At the r2SCAN level, CdPbAs2 [I-42d] shows a theoretical E_g of 0.00 eV. At the GW (G₀W₀@PBE) level, tetragonal AlP (aluminum monophosphide) [P4_2/mnm, #136] (-1.5% biaxial strain in the (100) plane) shows a theoretical E_g of 2.54 eV. In experiments on unstrained AlP (F-43m), the band gap is 2.45 eV (300 K, indirect absorption edge). At the LDA level, tetragonal GeP4SnZn2 [I-4, #82] shows a theoretical E_g of 0.97 eV. At the AM05 level, trigonal CdO6PbTe [P312, #149] shows a theoretical E_g of 0.82 eV. According to LDA, cubic AgSb [Fm-3m, #225] has a theoretical E_g of 0.00 eV. According to r2SCAN, ZrZnIn2 [P4/mmm] (at 1.5 GPa) has a theoretical E_g of 0.00 eV. According to HISS, hexagonal AgIrMg4Sn2 [P-6m2, #187] has a theoretical E_g of 0.00 eV. At the r2SCAN level, rhombohedral F6IrZn [R-3, #148] shows a theoretical E_g of 0.48 eV. At the HSE06 level, hexagonal AsBa3Na3Sb2 [P-62m, #189] shows a theoretical E_g of 1.24 eV. According to PBEsol0, BeSe [P42/mnm] (-2% uniaxial strain along [001]) has a theoretical E_g of 4.24 eV. Experiment gives unstrained BeSe (F-43m) a band gap of 4.2 eV. At the HSE06 level, tetragonal Al5CoTaTi [P4/mmm, #123] (remark: not the ground state) shows a theoretical E_g of 0.00 eV. According to HSE06, rhombohedral AgIn2La [R3m, #160] has a theoretical E_g of 0.00 eV. According to optB86b-vdW, beta-elemental tin (-3.6% uniaxial strain along [100]) has a theoretical E_g of 0.00 eV. In the lab, unstrained Sn (I41/amd) shows a band gap of 0 eV (a metal, no gap). At the PBEsol0 level, rhombohedral H6OsTh [R-3m, #166] (at 6 GPa) shows a theoretical E_g of 3.89 eV. At the r2SCAN0 level, orthorhombic As3Ga4P [Pmm2, #25] shows a theoretical E_g of 2.55 eV. Experiment gives As3Ga4P (alloy, F-43m) a band gap of 1.72 eV (film, photoluminescence). At the LDA level, orthorhombic Mn5Os [Cmmm, #65] shows a theoretical E_g of 0.00 eV. At the HSE06 level, triclinic CdMgSSe4TeZn4 [P1, #1] shows a theoretical E_g of 2.48 eV. At the r2SCAN level, L12 Ni3Sn shows a theoretical E_g of 0.00 eV. As measured, Ni3Sn (P63/mmc) has a band gap of 0 eV (metallic, no gap). At the rMGGAC level, AlSb [F-43m] shows a theoretical E_g of 1.88 eV. In experiments on it, the band gap is 1.6 eV (zincblende, 0 K). At the HSE06 level, trigonal Ca3Se2Te [P-3m1, #164] shows a theoretical E_g of 2.36 eV. According to HISS, tetragonal Al2In3P5 [I-4m2, #119] (+2% biaxial strain in the (001) plane, other dimensions held) has a theoretical E_g of 2.30 eV. Experiment gives Al2In3P5 (alloy, P63mc) a band gap of 2.23 eV (nanostructure, 300 K, photoluminescence). At the HSE06 level, Zn6S2TeSe3 [P1] (+1.5% uniaxial strain along [001]) shows a theoretical E_g of 2.39 eV. According to HSE06, GeS2 [I-42d] (remark: doubtful: the k-points may have missed a band edge, or a crossing of bands) has a theoretical E_g of 3.85 eV. Experimentally, GeS2 (amorphous, glass) has an optical gap of 3.2 eV (approximate). At the r2SCAN level, tetragonal Ag2Au [I4/mmm, #139] (+1% biaxial strain in the (001) plane) shows a theoretical E_g of 0.00 eV. At the DD-r2SCANH level, alpha-As2Te3 [C2/m] (-2% biaxial strain in the (001) plane) shows a theoretical E_g of 0.46 eV. Measurements on unstrained As2Te3 (C2/m) find a band gap of 1.0 eV (298 K). At the HSE06 level, tetragonal Si4TiZn2Zr [P4mm, #99] shows a theoretical E_g of 0.00 eV. According to PBEsol, rhombohedral Ga2In2P3Sb [R3m, #160] has a theoretical E_g of 0.00 eV. At the r2SCAN level, Mg2ZnO3 [Immm] shows a theoretical E_g of 1.88 eV. At the MS2 level, trigonal Li3S3ScTe3Y2 [P31m, #157] shows a theoretical E_g of 1.76 eV. At the r2SCAN level, monoclinic Cs3Rb5S4 [Pm, #6] shows a theoretical E_g of 2.49 eV. According to HSE06, tetragonal AgSrZn [P4/nmm, #129] has a theoretical E_g of 0.00 eV. At the HSE06 level, cubic MoP (molybdenum monophosphide) [Fm-3m, #225] shows a theoretical E_g of 0.00 eV. Measurements on MoP (P-6m2) find a band gap of 0 eV (a metal, no gap).